N12 gives HfVTi2N4 [I4/mmm, No. 139] (remark: not the ground state; doubtful) a volume of 9.6 Å³/atom. PET-OMAD-S (machine-learned potential) gives Hg3ZnSeTe3 [Pmm2, No. 25] (+1.6% biaxial strain in the (001) plane) a volume of 31.7 Å³/atom. DFT (PBEsol) gives CaAu4ZnIn [I-4m2] a volume of 19.0 Å³/atom. DFT (PBEsol) gives CuAlSn2O6 [R3] (at 8 GPa) a volume of 10.4 Å³/atom. rVV10 gives Zr3S3SeTe2 [Cm, No. 8] (-1.5% biaxial strain in the (001) plane) a volume of 26.3 Å³/atom. DFT (PBEsol) predicts that VFeSb [F-43m, No. 216] (-0.8% biaxial strain in the (001) plane) has a volume of 15.5 Å³/atom. DFT (r2SCAN) gives BaZrO3 (barium zirconate) [Imma, No. 74] a volume of 14.9 Å³/atom. In experiments on BaZrO3 (Pm-3m), the volume is 14.73 Å³/atom (diffraction). r²SCAN+SOC gives LaFeGe3 [I4mm, No. 107] (-0.75% biaxial strain in the (001) plane) a volume of 18.6 Å³/atom. In the lab, unstrained LaFeGe3 (I4mm) shows a volume of 19.01 Å³/atom (295 K, diffraction). DFT (PBEsol) predicts that SrAcGaO4 [I4mm, No. 107] has a volume of 13.7 Å³/atom. DFT (r2SCAN) predicts that PtAl4 [I4/mmm, No. 139] has a volume of 15.4 Å³/atom. DFT (PBEsol) gives Zn5S3Te2 [R3m] a volume of 22.5 Å³/atom. AM05 predicts that LaCu2Ga3 [P6/mmm, No. 191] (-1.6% biaxial strain in the (10-10) plane) has a volume of 16.5 Å³/atom.